DFT results

We ran the Hubbard-I limit (on PBEsol, with multiplets scaled to measurement) on EuIO (P4/nmm) and found that its f ion's valence in the Hubbard-I limit is 3 and its energy to bring an electron from the filled bands into the f shell, in the Hubbard-I limit is 2.6 eV.

We ran the Hubbard-I limit (on PBEsol, with multiplets scaled to measurement) on GdFeSi (P4/nmm) and found that its f ion's valence in the Hubbard-I limit is 3 and its energy to bring an electron from the filled bands into the f shell, in the Hubbard-I limit is 4.9 eV.

When Nd4Sb3 (I-43d) is calculated with the Hubbard-I limit (on PBEsol, with multiplets scaled to measurement), the f ion's valence in the Hubbard-I limit is 3 and the energy to bring an electron from the filled bands into the f shell, in the Hubbard-I limit is 1.5 eV.

When BiNSm3 (Pm-3m) is calculated with the Hubbard-I limit (on PBEsol, with multiplets scaled to measurement), the f ion's valence in the Hubbard-I limit is 3 and the energy to bring an electron from the filled bands into the f shell, in the Hubbard-I limit is 0.6 eV.

When UBC (Cmcm) is calculated with the Hubbard-I limit (on PBEsol, with multiplets scaled as the lanthanides' are), the f ion's valence in the Hubbard-I limit is 4 and the energy to bring an electron from the filled bands into the f shell, in the Hubbard-I limit is 1.1 eV.

We ran the Hubbard-I limit (on PBEsol, with multiplets scaled to measurement) on EuF3Li (R-3c) and found that its f ion's valence in the Hubbard-I limit is 2.

We ran the Hubbard-I limit (on PBEsol, with multiplets scaled to measurement) on EuO3Y (P3m1) and found that its f ion's valence in the Hubbard-I limit is 3 and its energy to bring an electron from the filled bands into the f shell, in the Hubbard-I limit is 3.3 eV.